DFT results

HISS run on SiGe7 [P-4m2], -3% uniaxial strain along [110] finished: calculated band gap = 0.8 eV
DFT (r2SCAN) run on tin silicide SnSi3 [Fmm2] finished: vt (polycrystal) = 3.455 km/s, θD from elastic constants = 392.8 K
DFT (PBEsol) run on cesium potassium indium oxide CsKIn2O2 [Cm], [001]–[010] shear strain: +3.6% finished: E(ε) − E(0) = 1.724 meV atom⁻¹, shear stress = 0.613 GPa
v2-sregTM run on intermetallic Co2RhNi3Zn6 [Immm] finished: mean density of states in a window of roughly ±0.4 eV centred on EF = 0.632 states/eV per atom
rev-vdW-DF2 run on Na2S3 [Fdd2] finished: calculated band gap = 1.7 eV
DFT (r2SCAN) run on ruthenium aluminum silicide Ru4Al3Si [Pmmm] finished: total EPC strength λ = 0.338, mean free path of electrons at 300 K = 10.07 nm
DFT (PBEsol) run on Hf3RuGa2 [P4/mmm] finished: mean density of states in a window of roughly ±0.2 eV centred on EF = 0.725 states/eV per atom, isotropically averaged Drude plasma energy = 4.016 eV, basal-plane Drude plasma energy ħω_p = 4.142 eV, intraband plasma energy for polarisation parallel to the c axis = 3.753 eV, ρ0λ averaged over transport directions = 12.75 10⁻¹⁶ Ω m², ab-plane ρ × λ = 12.04 10⁻¹⁶ Ω m²
DFT (r2SCAN) run on NiCuSn4 [P4/mmm], +1.2% shear strain between [110] and [001] (remark: without LO-TO splitting) finished: ω_max(Γ) = 170 cm-1
MGGAC run on Al5As4Sb [R3m] finished: mh* (harmonic average over directions) = 0.347 m_e
vdW-DF run on Y2Ir6B [Fm-3m] finished: mean density of states in a window of roughly ±0.2 eV centred on EF = 0.455 states/eV per atom
PET-MAD-S 1.6+D3(BJ) (machine-learned potential) run on Sc2Cl2I3Br [P1] finished: volume = 34 Å³/atom
DFT (r2SCAN) run on intermetallic PdCuZnAl [F-43m] finished: mean density of states in a window of roughly ±0.2 eV centred on EF = 0.260 states/eV per atom, average vF = 12.23 10⁵ m/s
DFT (PBEsol) run on lanthanum copper antimonide LaCuSb [I4_1md] finished: ab-plane ρ × λ = 18.72 10⁻¹⁶ Ω m², c-axis resistivity–mean free path product = 27.51 10⁻¹⁶ Ω m², Poisson's ratio (Hill) = 0.254, polycrystalline longitudinal elastic wave velocity vl = 4.445 km/s, vt (polycrystal) = 2.554 km/s, θD from elastic constants = 293.1 K
hybrid DFT (HSE06) run on MnGa2S2O2 [C2] (remark: not the ground state) finished: calculated band gap = 2.7 eV
GAM run on L12 TiNi3 [Pm-3m] finished: calculated band gap = 0.0 eV
r2SCAN+D3(BJ)-ATM run on Cs4Cu3Ag [Pmm2], +1% biaxial strain in the (001) plane finished: volume = 39 Å³/atom
DFT (r2SCAN) run on barium copper arsenide BaCu4As2 [Cmmm], +2.4% (100) biaxial strain finished: volume = 19 Å³/atom [observed: unstrained BaCu4As2 (R-3m): volume = 18.09 Å³/atom (diffraction)]
mBEEF run on intermetallic HfTaNbIr [F-43m] finished: mean density of states in a window of roughly ±0.2 eV centred on EF = 0.776 states/eV per atom, average vF = 3.644 10⁵ m/s
PET-OMat-S (machine-learned potential) run on magnesium zinc sulfide MgZnS2 [I-42d], uniaxially strained by +1% along [110] finished: lowest Γ-point phonon frequency excluding acoustic modes (imaginary reported as negative) = 98.12 cm-1
DFT (PBEsol) run on cesium gold chloride Cs2AuCl [P4/mmm] finished: bulk modulus = 17 GPa
DFT (PBEsol) run on terbium boride Tb2B [R-3m] finished: mean density of states in a window of roughly ±0.2 eV centred on EF = 4.560 states/eV per atom, average vF = 0.649 10⁵ m/s, near-EF spin polarization = -71.47 %, G_Hill = 12.20 GPa, Hill-averaged Young's modulus = 32.59 GPa, C11 = 48.50 GPa
DFT (r2SCAN) run on intermetallic Hf2WPd [Cmmm] finished: volume = 18 Å³/atom
DFT (PBEsol) run on Al8P7As [R3m] finished: mh* (harmonic average over directions) = 0.408 m_e, G_Hill = 44.88 GPa, Hill-averaged Young's modulus = 114.5 GPa, C11 = 153.6 GPa, C12 = 55.39 GPa
DFT (PBEsol) run on TiNbAu [P-3m1] finished: ab-plane ρ × λ = 16.73 10⁻¹⁶ Ω m², c-axis resistivity–mean free path product = 18.45 10⁻¹⁶ Ω m², Poisson's ratio (Hill) = 0.342, polycrystalline longitudinal elastic wave velocity vl = 4.763 km/s, vt (polycrystal) = 2.336 km/s, θD from elastic constants = 306.6 K